First-principles data

## iodine monobromide (No. 63)
r2SCAN+D3(BJ) results
cell volume per atom: 38 Å3/atom

## CdGa4Sb4Te (R3m)
PET-OMAD-S (machine-learned potential) results
cell volume per atom: 30 Å3/atom

## intermetallic HfIr<sub>4</sub>Al<sub>3</sub> (No. 123)
MS-B86bl results
cell volume per atom: 14 Å3/atom

## rhodium (No. 166)
SCAN results
cell volume per atom: 14 Å3/atom
lab value: Rh (Fm-3m): volume = 13.75 Å³/atom (diffraction)

## CdSnPAs (I212121), +2% biaxial strain in the (100) plane
r2SCAN+D3(BJ)-ATM results
cell volume per atom: 27 Å3/atom

## potassium diiodoaurate (No. 12)
PBEsol results
cell volume per atom: 54 Å3/atom

## TaIrCu (Cmcm)
r2SCAN+D3(BJ)-ATM results
cell volume per atom: 15 Å3/atom

## ScTe (P63/mmc), at 3 GPa
LDA results
cell volume per atom: 23 Å3/atom
lab value: ScTe (P63/mmc) at ambient pressure: volume = 24.71 Å³/atom (293 K, diffraction)

## Nb<sub>3</sub>Se<sub>2</sub>Te<sub>4</sub> (No. 156)
rev-vdW-DF2 results
cell volume per atom: 27 Å3/atom

## titanium iridium germanide (TiIrGe) (No. 187), -1.5% uniaxial strain parallel to [0001]
HSE06 results
cell volume per atom: 15 Å3/atom

## Cd<sub>2</sub>SnGeAs<sub>4</sub> (No. 121)
r2SCAN results
cell volume per atom: 27 Å3/atom

## In<sub>2</sub>GaAlSb<sub>3</sub>As (No. 1)
PBEsol results
cell volume per atom: 30 Å3/atom

## AlAsSe3 (C2/m)
HSE06+D3(BJ) results
cell volume per atom: 25 Å3/atom

## Cs2PbBr4 (C2/m)
r2SCAN+rVV10 results
cell volume per atom: 39 Å3/atom

## intermetallic Pd<sub>2</sub>AgSn (No. 225)
PBEsol results
cell volume per atom: 16 Å3/atom

## ordered SrSe<sub>0.8</sub>Te<sub>0.2</sub> (No. 71)
HSE06 results
cell volume per atom: 32 Å3/atom